Calculated properties

Within HSE06@PBE, a sheet of Ga2SeS is found to have a computed band gap of 2.82 eV.
AgAlTe2 (P-42_1m) was studied in PET-OMat-S (machine-learned potential), where its lowest zone-center optical phonon frequency (negative if imaginary) equals -109.9 cm⁻¹.
Within GGA-PBE, HgOSZn (P3m1) is found to have an electronic density of states near the Fermi level (within about 0.2 eV) of 0.171 states/eV per atom and a Fermi velocity averaged over the Fermi surface of 1.902 10⁵ m/s.
Al3As2Sb (P3m1) was studied in RPBE, where its harmonic mean of the directional hole effective masses equals 0.234 m0.
L12 Ni3Ge (Pm-3m) was studied in MACE-MPA-0 (machine-learned potential), where its bulk modulus B_0 equals 189 GPa.
Experiment gives unstrained SrTiO3 (perovskite, Pm-3m) a smallest direct gap of 3.75 eV (ellipsometry). Within PW91, cubic strontium titanate (+1.6% uniaxial strain along [111]) is found to have a computed lowest direct bandgap of 2.157 eV.
Within PW91, SSeW (P-6m2) (-3% biaxial strain in the (0001) plane) is found to have an average electron effective mass of 0.39 m0.
Within GGA-PBE, a sheet of PbS is found to have a mean nearest-neighbour (NN) spacing of 2.692 angstrom, a geometric thickness (center to center of the outermost atoms) of 2.813 angstrom, a lattice parameter a of 4.245 angstrom and an average Pb-site bond length (3 nearest neighbors) of 2.900 angstrom.
A freestanding sheet of SSeSn was studied in GGA-PBEsol, where its lattice parameter a equals 3.726 angstrom, its unit-cell edge length b equals 6.437 angstrom, its mean nearest-neighbour (NN) spacing equals 2.618 angstrom, its geometric thickness (center to center of the outermost atoms) equals 3.238 angstrom, its min. Sn–1NN distance equals 2.579 angstrom and its longest Sn bond length in the first coordination shell equals 2.692 angstrom.
Within PBE+D3(BJ), HfNbSe4 (P2/m) (at 3 GPa) is found to have an electronic density of states near the Fermi level (within about 0.2 eV) of 0.420 states/eV per atom.
Al4CrLa (Pmma) was studied in GGA-PBE, where its lattice parameter a equals 7.895 angstrom, its unit-cell edge length b equals 4.170 angstrom and its lattice constant c equals 7.046 angstrom.
In the lab, Hg2Br2 (I4/mmm) shows a formation enthalpy of -206.9 kJ/mol (298 K). mercurous bromide (P6_3mc) was studied in PET-OMAD-S (machine-learned potential) (remark: doubtful: it includes the strain energy of another functional's geometry), where its enthalpy of formation equals -0.18 eV atom⁻¹.
Within rev-vdW-DF2, MoSe8Sn2V (P2/m) (at 2 GPa) is found to have a lattice parameter a of 6.791 angstrom, a unit-cell edge length b of 3.525 angstrom, a lattice constant c of 11.17 angstrom, a density ρ of 6.319 g cm⁻³, a mean nearest-neighbour (NN) spacing of 2.548 angstrom and a min. V–1NN distance of 2.464 angstrom.
Within MACE-MPA-0 (machine-learned potential), Cu2O4SnZn (P-3m1) is found to have a volume of 13.7 Å³/atom.
Within GGA-PBE, CaPb3 (Pm-3m) (on the lattice of LaPb3) (remark: doubtful) is found to have an electronic density of states near the Fermi level (within about 0.2 eV) of 0.387 states/eV per atom and a Fermi velocity averaged over the Fermi surface of 4.783 10⁵ m/s.
Within GGA-PBEsol, MoW (R-3m) is found to have an enthalpy of formation of 0.40 eV atom⁻¹.
Within GGA-PBEsol, HfZrTi2O8 (Pm) is found to have a lattice parameter a of 6.226 angstrom, a unit-cell edge length b of 3.889 angstrom, a lattice constant c of 9.258 angstrom, a density ρ of 3.656 g cm⁻³, a mean nearest-neighbour (NN) spacing of 1.884 angstrom and a β (conventional cell) of 90.03 °.
AsGaInSb (R3m) (+4.5% uniaxial strain along [0001]) was studied in DFT-LDA, where its ΔE vs. the undeformed cell equals 16.59 meV/atom and its uniaxial stress (tension positive) equals 4.300 GPa.
O2SnZn (P3m1) was studied in GGA-PBE, where its computed lowest direct bandgap equals 0.534 eV.
SiC (R-3m) was studied in GFN1-xTB (tight binding), where its second-order elastic constant C33 equals 459.8 GPa and its second-order elastic constant C44 equals 102.5 GPa.
Within PBE+U, B2CrO6Sr (P-1) is found to have an enthalpy of formation of -2.76 eV atom⁻¹.
Within DFT-LDA, SnF2 (P41212) (-0.8% uniaxial strain along [100]) is found to have a computed lowest direct bandgap of 3.739 eV.
CaFeO4Sr2 (Pmmm) was studied in GGA-PBEsol, where its lattice parameter a equals 3.414 angstrom, its unit-cell edge length b equals 4.252 angstrom, its lattice constant c equals 8.170 angstrom, its density ρ equals 4.692 g cm⁻³ and its mean nearest-neighbour (NN) spacing equals 2.115 angstrom.
Within r²SCAN+D3(BJ), a freestanding sheet of BiSbSeTe2 (+1% biaxial strain in its plane) (remark: doubtful) is found to have an ionization potential (IP) of 5.35 eV.
CoTi (Pm-3m) (on the lattice of CoAl) was studied in GGA-PBE, where its electronic density of states near the Fermi level (within about 0.2 eV) equals 1.123 states/eV per atom, its Fermi velocity averaged over the Fermi surface equals 3.489 10⁵ m/s and its spin polarization near the Fermi level equals 3.66 %.
Within GGA-PBEsol, LiMnF3 (R-3) (-1.5% biaxial strain in the (11-20) plane, other dimensions held) is found to have a magnetic moment per atom of 0.00 μB per atom.
Within GW (G0W0@PBE), Br2ClCuNa2 (P3m1) is found to have a computed band gap of 3.04 eV.
Within CHGNet 0.3.0 (machine-learned potential), HfZrSi2 (P21/m) (+1% biaxial strain in the (001) plane) is found to have a volume of 17.6 Å³/atom.
Within GGA-PBEsol, Zr4CN2 (I4/mmm) (+3% uniaxial strain along [110]) is found to have an electronic density of states near the Fermi level (within about 0.2 eV) of 0.526 states/eV per atom, a ΔE vs. the undeformed cell of 9.222 meV/atom and a uniaxial stress (tension positive) of 7.210 GPa.
Cd3O4Zn (Pm-3m) was studied in revPBE, where its enthalpy of formation equals -0.99 eV atom⁻¹.
CrLiS2 (C2/m) (-0.5% uniaxial strain along [001]) was studied in GGA-PBEsol, where its longest Li bond length in the first coordination shell equals 2.560 angstrom and its average transverse strain equals 0.093 %.
Within r²SCAN, HfSi4V (Amm2) (at 20 GPa) is found to have an electronic density of states near the Fermi level (within about 0.2 eV) of 0.462 states/eV per atom.